Task: estimate the GFN1-xTB (tight binding) result for Ti2VCN2 (#164) (+1.6% [0001] uniaxial strain).
Answer: mean atomic volume 9 Å^3/atom

Q: What does rigid-ion Morse (force field) give for SnSiO4 (#7) (biaxially strained by -1% in the (001) plane) (remark: doubtful: it relaxed to a cell whose proportions differ from the given one's by over 8%)?
A: The mean atomic volume is 16 Å^3/atom.

Task: estimate the PET-OMat-S (machine-learned potential) result for HfZrNb2N4 (#25) (biaxially strained by -1% in the (001) plane).
Answer: mean atomic volume 11 Å^3/atom

Q: What does r2SCAN+D3(BJ) give for Se5S (P1) (-2% uniaxial strain along [001])?
A: The mean atomic volume is 27 Å^3/atom.

Q: What does r2SCAN+SOC give for cristobalite-type GeO2 (#92)?
A: The mean atomic volume is 15 Å^3/atom.
Measurements on GeO2 (P42/mnm) find a volume of 9.26 Å³/atom (diffraction).

Q: What does rigid-ion Morse (force field) give for Ba2TiSnO6 (#99) (+3% [110] uniaxial strain) (remark: doubtful)?
A: The mean atomic volume is 14 Å^3/atom.

Q: What does PBE give for Ce3HfO8 (P4/mmm)?
A: The mean atomic volume is 13 Å^3/atom.

Task: estimate the AM05 result for CaF2 (#225).
Answer: mean atomic volume 13 Å^3/atom
In the lab, it shows a volume of 13.50 Å³/atom (100 K, diffraction).

Q: What does PBEsol give for RbCuTiN2 (P-4m2) (+1.6% biaxial strain in the (110) plane)?
A: The mean atomic volume is 17 Å^3/atom.

Q: What does PET-OMat-S (machine-learned potential) give for PdBi (#194)?
A: The mean atomic volume is 23 Å^3/atom.
Experiment gives it a volume of 22.04 Å³/atom (diffraction).

Task: estimate the PBE+U result for Na2MgCoF7 (#74).
Answer: mean atomic volume 13 Å^3/atom

Task: estimate the LDA result for PbSiAsSb (#160).
Answer: mean atomic volume 32 Å^3/atom

Task: estimate the rigid-ion Morse (force field) result for Zn2Sn3O8 (#12) (at 4.5 GPa).
Answer: mean atomic volume 12 Å^3/atom

Q: What does PET-OMat-S (machine-learned potential) give for Y2Pt8GaAl (#65)?
A: The mean atomic volume is 18 Å^3/atom.

Task: estimate the GFN1-xTB (tight binding) result for wurtzite GaAs (#186) (biaxially strained by -0.75% in the (0001) plane).
Answer: mean atomic volume 24 Å^3/atom
As measured, unstrained GaAs (F-43m) has a volume of 22.59 Å³/atom (diffraction).

Task: estimate the PET-MAD-S 1.6 (machine-learned potential) result for cubic Rb2AgSbCl6 (biaxially strained by -2.4% in the (111) plane).
Answer: mean atomic volume 29 Å^3/atom

Q: What does PBEsol give for Cd2SO (P4/mmm)?
A: The mean atomic volume is 16 Å^3/atom.

Task: estimate the CHGNet 0.3.0+D3(BJ) (machine-learned potential) result for ZrSe2 (#164) (-4.5% [11-20] uniaxial strain).
Answer: mean atomic volume 25 Å^3/atom

Q: What does revPBE give for Sc2InN3 (#164) (at 1.5 GPa)?
A: The mean atomic volume is 12 Å^3/atom.

Q: What does LDA give for Mo (Im-3m)?
A: The mean atomic volume is 15 Å^3/atom.
As measured, Mo (Im-3m) has a volume of 15.58 Å³/atom (diffraction).

Task: estimate the rigid-ion Morse (force field) result for MgZnO2 (#26) (+1.6% [100] uniaxial strain).
Answer: mean atomic volume 12 Å^3/atom

Task: estimate the revPBE result for Ni5CuSb2 (#38).
Answer: mean atomic volume 14 Å^3/atom

Q: What does PBE give for Ni2PCl (P-4m2)?
A: The mean atomic volume is 16 Å^3/atom.

Task: estimate the PET-OMat-S (machine-learned potential) result for WMoN2 (#156).
Answer: mean atomic volume 12 Å^3/atom

Q: What does GFN1-xTB (tight binding) give for WMoS4 (P-3m1) (+0.5% biaxial strain in the (0001) plane) (remark: doubtful: it relaxed to a cell whose proportions differ from the given one's by over 8%)?
A: The mean atomic volume is 17 Å^3/atom.

Task: estimate the PBEsol result for CoVSi4 (R-3m).
Answer: mean atomic volume 14 Å^3/atom

Q: What does PBE give for ScInN2 (#166) (biaxially strained by +2.4% in the (0001) plane)?
A: The mean atomic volume is 13 Å^3/atom.

Task: estimate the PET-OMat-S (machine-learned potential) result for CuAlCr4S8 (F-43m).
Answer: mean atomic volume 18 Å^3/atom

Task: estimate the PBEsol result for Ag3Cu3Sn2 (#25) (biaxially strained by -1.5% in the (001) plane).
Answer: mean atomic volume 16 Å^3/atom

Task: estimate the PBE result for Cr21Ga2C6 (#225).
Answer: mean atomic volume 10 Å^3/atom

Q: What does SevenNet-0 (machine-learned potential) give for Mg3PbF8 (#221)?
A: The mean atomic volume is 12 Å^3/atom.

Q: What does LDA give for TiGe (#225)?
A: The mean atomic volume is 16 Å^3/atom.